| formula | symmetry | system | method | remark | result | observed |
|---|---|---|---|---|---|---|
| TiGa2F8 | C2/m | (010) surface, 6.9 Å film | PBEsol | - | calculated bandgap 3.2 eV | - |
| monoclinic MoTa3 | P21/m | - | BEEF-vdW | doubtful: it includes the strain energy of another functional's geometry | E_f -0.1 eV/atom | - |
| rhombohedral Co3ZrB2 | R-3m | W-on-Zr substitution (site 1 of 2), 1 out of 6 | PBEsol | - | mean density of states in a window of roughly ±0.4 eV centred on EF 0.523 states/eV per atom | - |
| monoclinic GeSi6C6Sn | Cm | neutral Si vacancy (site 4 of 6), supercell of 42 atoms | r2SCAN | - | mean density of states in a window of roughly ±0.4 eV centred on EF 0.181 states/eV per atom | - |
| orthorhombic Sn4In2NiSc2 (1 0 0) | Cmmm | t_film = 6.3 Å | PBEsol | - | surface formation energy 1.0 J m-2 | - |
| tetragonal W4Nb | I4/m | - | HISS | - | volume 16 Å³ per atom | - |
| hexagonal VNbLi2Se4 | P-6m2 | Na-on-Li substitution, 1 out of 8 | evGW0@r2SCAN | - | calculated largest energy gap near the Fermi level 0.772 eV; calculated E_gap (HOMO-LUMO) 0.772 eV | - |
| hexagonal SnTi3 | - | - | r2SCAN | - | unit-cell edge length a 5.893 Å; unit-cell parameter c 4.750 Å | a = 5.916, c = 4.764 Å (hexagonal D0_19, literature value) |